Computed values

According to HSE06@PBE, an ultrathin sheet of Sb$_{2}$O$_{2}$ClBr has an ionization energy of 7.23 eV.
In experiments on Co (Fm-3m), the Debye temperature is 410 K (cubic). In experiments on Co (P63/mmc), the longitudinal speed of sound is 5.732 km/s and the transverse speed of sound is 3000 m/s. At the MACE-MPA-0 (machine-learned potential) level, fcc Co shows a longitudinal speed of sound in a polycrystal of 6.218 km/s, a transverse speed of sound in a polycrystal of 3.429 km/s and an elastic Debye temperature of 513.1 K.
According to r2SCAN+rVV10, indium gallium selenide (InGaSe$_{2}$) [No. 186] (remark: without LO-TO splitting) has a highest zone-center phonon frequency of 270 cm-1.
As measured, BP (F-43m) has a formation enthalpy of -115.5 kJ/mol, or -0.5984 eV/atom (298 K, fluorine combustion calorimetry). According to r2SCAN+rVV10, BP [Fmm2] has a formation energy of -0.07 eV/atom.
According to MACE-MPA-0 (machine-learned potential), zinc-blende GaP [F-43m] (+1.2% biaxial strain in the (001) plane) has an energy relative to the unstrained cell of 2.237 meV/atom and a mean in-plane stress, positive in tension of 1.423 GPa.
According to SCC-DFTB (tight binding), 2H-Ag ((0001) biaxial strain, ε = -1.5%) (remark: without LO-TO splitting) has a highest zone-center phonon frequency of 109 cm-1.
In experiments on Zr (P63/mmc), the band gap is 0 eV (a metal, no gap). According to SCAN, α-Zr [No. 194] has a calculated band gap of 0.00 eV.
At the PBE+D3(BJ) level, cesium sodium gold chloride (Cs$_{2}$NaAuCl$_{6}$) [No. 139] (+2.4% biaxial strain parallel to (110), zero out-of-plane strain) shows an energy relative to the unstrained cell of 3.751 meV/atom and a mean in-plane stress, positive in tension of 0.752 GPa.
According to DFT-PBE, an ultrathin sheet of indium telluride (InTe) (+2% in-plane biaxial strain) has an electron affinity of 4.32 eV.
At the DFT (r2SCAN) level, a sheet of MgCl2 shows an electron affinity of 1.62 eV.
According to DFT-PBEsol, Mg2PtCd [P63/mmc] has a density of states within about 0.2 eV of the Fermi level of 0.470 states/eV per atom.
According to DFT-PBE, hafnium zirconium selenide (HfZr$_{2}$Se$_{6}$) [No. 139] has a calculated band gap of 0.00 eV.
At the HSE06@PBE level, rubidium selenide (Rb$_{2}$Se$_{3}$) [No. 36] (uniaxial strain ε = -2.25% along [010]) shows a calculated smallest direct gap of 1.383 eV.
According to DFT-PBEsol, Pb5C2Ge2Sn [R3m] has a formation energy of 0.83 eV/atom.
According to DFT-PBEsol, TlSe-type KInS$_{2}$ has a formation energy of -0.95 eV/atom.
According to PBE+D3(BJ), Mo2Se3Te [P3m1] (+0.5% biaxial strain in the (0001) plane) has a strain normal to the (0001) plane of -0.213 %.
At the DFT-PBEsol level, an ultrathin sheet of Ga$_{2}$TeSe (uniaxial Δa/a$_{0}$ = +3%, with a the shortest lattice vector) (remark: doubtful) shows an electron affinity of 4.60 eV.
At the DFT-PBE level, lead zirconium titanium oxide (Pb$_{5}$Zr$_{3}$Ti$_{2}$O$_{15}$) [No. 160] shows a calculated band gap of 2.72 eV.
As measured, HfO2 (phase not stated) has a smallest direct gap of 5.9 eV. According to B3LYP, t-HfO$_{2}$ has a calculated smallest direct gap of 6.708 eV.
At the DFT-PBE level, VAg$_{3}$ intermetallic [No. 221] (uniaxial strain ε = -0.5% along [111]) shows a volume of 17.6 Å³/atom.
According to PBE+D3(BJ), AlB$_{5}$As$_{6}$ [No. 38] has a hole mass (harmonic mean over directions) of 0.467 m_e.
According to DFT-PBEsol, scandium aluminum nitride (ScAlN$_{2}$) [No. 123] ((100) biaxial strain, ε = +1.2%) has an energy relative to the unstrained cell of 4.535 meV/atom and a mean in-plane stress, positive in tension of 6.204 GPa.
According to vdW-DF-C09, zinc blende CdSe [No. 216] (uniaxial strain ε = -3% along [001]) has a lowest optical phonon at the zone centre (negative if imaginary) of 175.5 cm⁻¹.
At the HSE06@PBE level, SnSi$_{2}$C$_{3}$ [No. 156] shows a calculated band gap of 1.56 eV.